{"formula": "Al3PAs2", "sg": "I-4m2", "xc": "PBEsol", "remark": "without LO-TO splitting", "highest Γ-point phonon frequency [cm⁻¹]": 423}
{"formula": "Ti2LaKO6", "sg": "I-42m", "xc": "MACE-MPA-0 (machine-learned potential)", "remark": "without LO-TO splitting", "highest Γ-point phonon frequency [cm⁻¹]": 784}
{"formula": "GaInNAs", "sg": "Cm", "xc": "LDA", "remark": "without LO-TO splitting", "highest Γ-point phonon frequency [cm⁻¹]": 629}
{"formula": "LuScMgGe2", "sg": "Cmmm", "xc": "SevenNet-l3i5 (machine-learned potential)", "remark": "without LO-TO splitting", "highest Γ-point phonon frequency [cm⁻¹]": 225}
{"formula": "Cd4S3Se", "sg": "Pmm2", "case": "+1.6% (001) biaxial strain, out-of-plane dimension fixed", "xc": "PBE", "remark": "without LO-TO splitting", "highest Γ-point phonon frequency [cm⁻¹]": 260}
{"formula": "AlSc3N4", "sg": "P4/mmm", "case": "uniaxially strained by -1.2% along [110]", "xc": "PBEsol", "remark": "without LO-TO splitting", "highest Γ-point phonon frequency [cm⁻¹]": 737}
{"formula": "CaNa", "sg": "P4/mmm", "xc": "SevenNet-0 (machine-learned potential)", "remark": "without LO-TO splitting", "highest Γ-point phonon frequency [cm⁻¹]": 123}
{"formula": "AgLi5O2S", "sg": "P4/mmm", "xc": "optB88-vdW", "remark": "without LO-TO splitting", "highest Γ-point phonon frequency [cm⁻¹]": 585}
{"formula": "In7As3Sb4", "sg": "Cm", "xc": "PET-OMAD-S (machine-learned potential)", "remark": "without LO-TO splitting", "highest Γ-point phonon frequency [cm⁻¹]": 206}
{"formula": "boron nitride", "sg": "F-43m", "experiment": "highest zone-centre phonon = 1054 cm⁻¹", "xc": "MACE-MPA-0 (machine-learned potential)", "remark": "without LO-TO splitting", "highest Γ-point phonon frequency [cm⁻¹]": 966}
{"formula": "2H-MoTe2", "sg": "P63/mmc", "case": "+3.6% uniaxial strain along [1-100], other dimensions held", "experiment": "unstrained MoTe2 (P63/mmc): highest zone-centre phonon = 290 cm⁻¹ (micro-Raman)", "xc": "r2SCAN+rVV10", "remark": "without LO-TO splitting", "highest Γ-point phonon frequency [cm⁻¹]": 289}
{"formula": "germanium(II) selenide", "case": "nanosheet, strained +2% along both in-plane axes", "xc": "PBE", "remark": "without LO-TO splitting", "highest Γ-point phonon frequency [cm⁻¹]": 236}
{"formula": "Zr2HF", "sg": "P-4m2", "xc": "MACE-MPA-0 (machine-learned potential)", "remark": "doubtful: it relaxed to a cell whose proportions differ from the given one's by over 8%; without LO-TO splitting", "highest Γ-point phonon frequency [cm⁻¹]": 1197}
{"formula": "B2NP", "sg": "R3m", "case": "(0001)-plane biaxial strain: +1%", "xc": "PBE", "remark": "without LO-TO splitting", "highest Γ-point phonon frequency [cm⁻¹]": 964}
{"formula": "MoSSe", "case": "sheet, -2% biaxial strain in its plane", "xc": "r2SCAN", "remark": "without LO-TO splitting", "highest Γ-point phonon frequency [cm⁻¹]": 433}
{"formula": "tetragonal rutile tin(IV) oxide", "case": "(001)-plane biaxial strain: +2%", "experiment": "unstrained SnO2 (rutile, P42/mnm): highest zone-centre phonon = 782 cm⁻¹ (single crystal, B2g, Raman active)", "xc": "PBEsol", "remark": "without LO-TO splitting", "highest Γ-point phonon frequency [cm⁻¹]": 686}
{"formula": "Hf3S4Se2", "sg": "P3m1", "xc": "PET-MAD-S 1.6+D3(BJ) (machine-learned potential)", "remark": "without LO-TO splitting", "highest Γ-point phonon frequency [cm⁻¹]": 321}
{"formula": "rock-salt CdTe", "sg": "Fm-3m", "experiment": "CdTe (F-43m): highest zone-centre phonon = 141 cm⁻¹ (Raman scattering)", "xc": "PW91", "remark": "without LO-TO splitting", "highest Γ-point phonon frequency [cm⁻¹]": 71}
{"formula": "Zn2SeTe", "sg": "P3m1", "case": "+1.5% shear deformation between [11-20] and [1-100]", "xc": "Stillinger-Weber (force field)", "remark": "without LO-TO splitting", "highest Γ-point phonon frequency [cm⁻¹]": 315}
{"formula": "zirconium(IV) silicate", "sg": "F-43m", "case": "(110)-plane biaxial strain: -1.5%", "experiment": "unstrained ZrSiO4 (zircon, tetragonal, I41/amd): highest zone-centre phonon = 1008 cm⁻¹ (Raman spectroscopy)", "xc": "AM05", "remark": "without LO-TO splitting", "highest Γ-point phonon frequency [cm⁻¹]": 1062}
{"formula": "HgPbSeTe", "sg": "P3m1", "xc": "PET-OMAD-S (machine-learned potential)", "remark": "without LO-TO splitting", "highest Γ-point phonon frequency [cm⁻¹]": 144}
{"formula": "hexagonal barium metatitanate", "experiment": "BaTiO3 (P4mm): highest zone-centre phonon = 515 cm⁻¹ (single crystal, Raman)", "xc": "PBEsol", "remark": "without LO-TO splitting", "highest Γ-point phonon frequency [cm⁻¹]": 776}
{"formula": "Pb5C4Ge", "sg": "P3m1", "xc": "PET-OMAD-S (machine-learned potential)", "remark": "without LO-TO splitting", "highest Γ-point phonon frequency [cm⁻¹]": 531}
{"formula": "tetragonal caesium superoxide", "experiment": "highest zone-centre phonon = 1134 cm⁻¹ (powder, 295 K, Raman)", "xc": "r2SCAN", "remark": "without LO-TO splitting", "highest Γ-point phonon frequency [cm⁻¹]": 1208}